Calculated properties

At the OFR2 level, MnAl12 (Im-3) (at a pressure of 20 GPa) shows a calculated bandgap of 0.00 eV.
According to r2SCAN meta-GGA, chalcopyrite CdSnP2 (applied [110]–[001] shear of +3.6%) has a calculated minimum direct energy gap of 0.688 eV. In the lab, unstrained CdSnP2 (I-42d) shows a band gap of 1.17 eV.
According to rev-vdW-DF2, Mn2IrCo3Ga2 (P-4m2) (remark: doubtful: it includes the strain energy of another functional's geometry) has a heat of formation of -0.25 eV/atom.
At the DFT (PBEsol) level, Ta5Nb3N6 (C2/m) shows a mean density of states in a window of roughly ±0.4 eV centred on EF of 0.352 states/eV per atom, a Hill shear modulus of 156.4 GPa, a polycrystalline Young's modulus (Hill) of 403.7 GPa, a ν (Hill average) of 0.290, an isotropic aggregate VP of 6.396 km s⁻¹ and an isotropic aggregate VS of 3.477 km s⁻¹.